the Fe2CoNi3(100) surface in C2 (8.1 Å slab) was studied in PBE, where its mean distance to the nearest neighbour equals 2.439 Å, its distance between the film's outermost nuclei equals 6.119 Å and its shortest distance between two atoms equals 2.410 Å. Within PBE, the MoReNi4(100) surface in C2/m (3.8 Å slab) is found to have a surface energy of 2.58 J/m². Within PBEsol, the Cd_{Al} defect (site 1 of 6) in Ta2NbWAl12 in Pmmm (on 1 of 24 sublattice sites) is found to have a density of states within about 0.4 eV of the Fermi level of 0.199 states/eV per atom. The (11-20) surface of Mg2SSe in P3m1 (8.3 Å film) was studied in PW91, where its electron affinity equals 3.35 eV. the SnSi5(010) surface in Imm2 (H-capped slab of thickness 5.9 Å) was studied in HSE06@PBE, where its electron affinity equals 2.89 eV. In4AlAs2P2Sb in C2 was studied in PBEsol, where its mean electron mass equals 0.03 electron masses. A sheet of BiSbS3 in C2/m (1 layer) was studied in PBE+D3(BJ), where its electron affinity equals 4.86 eV. Within LAK, the vacancy-ordered double perovskite cesium hexabromoplatinate(110) surface (15.0 Å slab) is found to have an ionization potential of 6.74 eV. Within rev-vdW-DF2, the LaPd2Sb2(100) surface in P4/nmm (7.0 Å slab) (remark: doubtful: it includes the strain energy of another functional's geometry) is found to have a surface energy of 0.92 J/m². Within PBE+D4, a neutral O vacancy in cuprite-type Ag2O in Pn-3m (48-atom cell, Ag-rich) (remark: doubtful: it includes the strain energy of another functional's geometry) is found to have a defect formation energy of -0.70 eV. In the lab, SnO2 (Pbcn) shows a band gap of 3.74 eV (film, optical transmission). the α-PbO2-type stannic oxide(001) surface (7.9 Å slab) was studied in HSE06@PBE, where its calculated smallest direct gap equals 2.113 eV. Within r2SCAN, the P_{Ge} defect (site 3 of 5) in SnGe in Imm2 (on 1 of 15 sublattice sites) is found to have a substitution energy of 0.38 eV. SbVS4 in P-6m2 was studied in LDA, where its density of states within about 0.4 eV of the Fermi level equals 0.563 states/eV per atom, its spin polarisation near the Fermi level equals -14.25 % and its largest spin moment on one atom equals 0.622 μB. Within rev-vdW-DF2, the SnGeSeTe(11-20) surface in R3m (4.2 Å slab) is found to have an ionization potential of 4.84 eV. A 2D form of MoSeTe in P63mc (4L) was studied in LDA (remark: doubtful: the k-points may have missed a band edge, or a crossing of bands), where its ionization potential equals 3.68 eV. the zircon-type lutetium orthovanadate(110) surface in I41/amd (7.5 Å slab) was studied in BLYP, where its electron affinity equals 4.51 eV.